{"compound": "Heusler Ni2NbGa", "space_group": "No. 225", "method": "DFT (PBEsol)", "a-axis lattice constant [Å]": 5.910, "observed": "a = 5.958 Å (Cu2MnAl type)"}
{"compound": "CsCl-type ScPt", "method": "DFT (PBE)", "V/N [Å^3/atom]": 18.0, "observed": "volume = 17.48 Å³/atom (diffraction)"}
{"compound": "yttrium scandium aluminum garnet", "space_group": "No. 230", "method": "revTPSS", "formation enthalpy [eV atom⁻¹]": -3.46}
{"compound": "Cs2Ag2TiS4", "space_group": "No. 132", "method": "RPBE", "V/N [Å^3/atom]": 31.4, "observed": "volume = 27.35 Å³/atom (153 K, diffraction)"}
{"compound": "Na3Si17", "space_group": "No. 227", "method": "rVV10", "V/N [Å^3/atom]": 20.5}
{"compound": "cubic perovskite KMnF3", "space_group": "Pm-3m", "method": "HSEsol", "compression modulus [GPa]": 72, "observed": "bulk modulus = 63.22 GPa (perovskite, single crystal, 298 K, isothermal, ultrasonic pulse)"}
{"compound": "Fe3Al2Si4", "space_group": "No. 63", "method": "r2SCAN-L", "formation enthalpy [eV atom⁻¹]": -0.28}
{"compound": "zircon-type yttrium chromate(V)", "method": "DFT (r2SCAN)", "V/N [Å^3/atom]": 13.2, "observed": "volume = 13.17 Å³/atom (diffraction)"}